crystal, space group, lab value, method, result
Pd2MgCa2(112) surface, Immm, -, PET-MAD, "adsorption energy of intact H2 from a machine-learned potential, with geometries optimized by the same potential -0.06 eV"
In9Ba19N9, C2/m, "volume 31.00 Å³/atom (293 K, diffraction)", r2SCAN, atomic volume 31.4 A^3/atom
Pd3Cs2S4, Fmmm, -, HSE06, computed energy band gap 2.36 eV
Cd7Hg16Mg8GeS32, I-42m, -, HSEsol, atomic volume 24.3 A^3/atom